Heusler SnMnCo₂; LDA; lattice constant a 5.836 Å [measured: a = 5.987 Å (polycrystal, X-ray diffraction)]